According to LDA, monoclinic ZrHfS4 (P2/m) (-3% uniaxial strain parallel to [010]) has a calculated smallest valence-to-conduction band gap at the same k-point of 0.613 eV. At the HSE06 level, orthorhombic AlBN2 (Pmc21) ((100) in-plane biaxial strain of -3.6%, no out-of-plane cell relaxation) shows a calculated smallest valence-to-conduction band gap at the same k-point of 6.212 eV. At the r2SCAN level, cubic PbCa3F8 (Pm-3m) (-0.8% biaxial strain parallel to (001)) shows a calculated smallest valence-to-conduction band gap at the same k-point of 6.028 eV. At the r2SCAN level, monoclinic PdP2 (C2/c) (uniaxial ε_[001] = -2.4%, ε_⊥ = 0) shows a calculated smallest valence-to-conduction band gap at the same k-point of 0.959 eV. According to HISS, trigonal Ga4P3As (P3m1) ((11-20) in-plane biaxial strain of +1%, no out-of-plane cell relaxation) has a calculated smallest valence-to-conduction band gap at the same k-point of 2.105 eV. According to TASK, tetragonal Bi2O2Se (I4/mmm) has a calculated smallest valence-to-conduction band gap at the same k-point of 2.337 eV. According to B3LYP, monoclinic BiSeBr (P21/m) (under +1.12% shear between [010] and [100]) has a calculated smallest valence-to-conduction band gap at the same k-point of 2.673 eV. In experiments on BiSeBr (Pnma), the smallest direct gap is 1.54 eV (film, room-temperature photoluminescence peak). According to PBEsol, orthorhombic IrVHf2O8 (Cmm2) (with the lattice vectors of Hf2NbIrO8) has a calculated smallest valence-to-conduction band gap at the same k-point of 0.218 eV. According to GW (G₀W₀@PBEsol), InAl4Sb5 (I-4) (on the lattice of GaAl4Sb5) has a calculated smallest valence-to-conduction band gap at the same k-point of 2.031 eV. According to GW (G₀W₀@r2SCAN), trigonal Ni3Ti2ZrSi3 (P3m1) ((0001) in-plane biaxial strain of +3%, no out-of-plane cell relaxation) has a calculated smallest valence-to-conduction band gap at the same k-point of 1.455 eV. At the HSE06 level, Li2MgSnSe4 (P2/m) shows a calculated smallest valence-to-conduction band gap at the same k-point of 0.937 eV. In experiments on Li2MgSnSe4 (orthorhombic diamond-like, Pmn21), the band gap is 2.62 eV (powder, 300 K, UV-vis-NIR diffuse reflectance). At the rev-vdW-DF2 level, In2O3 (Pbcn) shows a calculated smallest valence-to-conduction band gap at the same k-point of 0.917 eV. In experiments on In2O3 (bixbyite, Ia-3), the band gap is 2.9 eV. At the DSH level, monoclinic Cd2Br3Cl3 (C2) (at p = 1.5 GPa) shows a calculated smallest valence-to-conduction band gap at the same k-point of 4.884 eV. According to PBEsol, tetragonal Ga2Sr3O6 (I4/mmm) has a calculated smallest valence-to-conduction band gap at the same k-point of 2.017 eV. At the HSE12s level, fluorite CaF2 shows a calculated smallest valence-to-conduction band gap at the same k-point of 10.21 eV. When CaF2 (Fm-3m) is measured, the smallest direct gap is 11.7 eV (fluorite, single crystal, Γ15-Γ1 interband transition, above exciton peak, reflection spectra). At the PBEsol+D3(BJ) level, tetragonal AlAgSe2 (P-4m2) (+2.4% biaxial strain parallel to (001)) shows a calculated smallest valence-to-conduction band gap at the same k-point of 0.634 eV. As measured, unstrained AlAgSe2 (chalcopyrite, I-42d) has a band gap of 2.55 eV. According to PBEsol+SOC, tetragonal CuCsC2 (P42/mmc) (-0.75% uniaxial strain parallel to [110]) has a calculated smallest valence-to-conduction band gap at the same k-point of 1.669 eV. According to HSE06, trigonal TlPbCsCl6 (P312) has a calculated smallest valence-to-conduction band gap at the same k-point of 3.152 eV. According to HISS, Cs2TaNbO6 (Imm2) has a calculated smallest valence-to-conduction band gap at the same k-point of 6.361 eV. At the DD-r2SCANH level, tetragonal WBaO4 (+3% biaxial strain parallel to (001)) shows a calculated smallest valence-to-conduction band gap at the same k-point of 7.936 eV. At the QSGW level, tetragonal Al2CS (P-4m2) shows a calculated smallest valence-to-conduction band gap at the same k-point of 2.888 eV. According to HSE06, tetragonal AlAs (P42/mnm) has a calculated smallest valence-to-conduction band gap at the same k-point of 2.317 eV. When AlAs (F-43m) is measured, the smallest direct gap is 3.0 eV (approximate). At the MS2 level, RbMgP (P4/nmm) (on the lattice of KMgP) shows a calculated smallest valence-to-conduction band gap at the same k-point of 2.182 eV. According to HSE06, orthorhombic Al2Ga3InN6 (C222) has a calculated smallest valence-to-conduction band gap at the same k-point of 3.046 eV. According to PBEsol, tetragonal Cd2SiTe4 (I-42m) has a calculated smallest valence-to-conduction band gap at the same k-point of 1.534 eV. At the HLE17 level, tetragonal BSi2P (I-42d) (at p = 12 GPa) shows a calculated smallest valence-to-conduction band gap at the same k-point of 1.066 eV. According to r2SCAN+D3(BJ), orthorhombic TiMgO3 (Cmcm) has a calculated smallest valence-to-conduction band gap at the same k-point of 2.606 eV. As measured, TiMgO3 (geikielite, R-3) has a band gap of 3.7 eV. At the B3LYP level, wurtz-stannite Cu2MgSiSe4 (under +2.25% shear between [010] and [100]) shows a calculated smallest valence-to-conduction band gap at the same k-point of 2.457 eV. According to vdW-DF2, rhombohedral Cd5S2Se3 (R3m) (+1% biaxial strain parallel to (0001)) (remark: doubtful: the gap is so narrow that the bands may be crossed or inverted) has a calculated smallest valence-to-conduction band gap at the same k-point of 0.122 eV. According to LDA, monoclinic NaSbTi2O6 (C2/m) has a calculated smallest valence-to-conduction band gap at the same k-point of 2.013 eV. At the B1WC level, N (Cmcm) (+3% uniaxial strain along [010], other dimensions held) shows a calculated smallest valence-to-conduction band gap at the same k-point of 9.301 eV. When N2 (Pa-3) is measured, the optical gap is 8.5 eV (film, 6 K, VUV absorption). According to PBE0-1/3, cubic CaGeF6 (Fm-3m) has a calculated smallest valence-to-conduction band gap at the same k-point of 10.58 eV.